HSE06 hybrid DFT predicts that Ag2Au [I4/mmm] (+3% biaxial strain in the (001) plane) has an electronic DOS in a window of about ±0.2 eV centered on the Fermi energy of 0.240 states/eV per atom, a Fermi velocity averaged over the Fermi surface of 12.54 10⁵ m/s and a mean in-plane stress σ_∥ (positive = tensile) of 2.709 GPa.
HSE06 hybrid DFT gives Sn2Pb3Se6 [C2] (remark: doubtful) a reciprocal of the direction-averaged inverse hole effective mass of 0.425 m₀.
RS-DDH gives SnS2 [Fd-3m] (-3.6% uniaxial strain along [001], other dimensions held) a calculated minimum vertical band gap of 2.179 eV. Experiment gives unstrained SnS2 (P-3m1) a smallest direct gap of 2.88 eV (optical measurement).
r2SCAN meta-GGA gives Sr3Sc2O5Te [P4/mmm] (remark: without LO-TO splitting) a maximum zone-center phonon frequency (no LO-TO splitting) of 750 cm-1.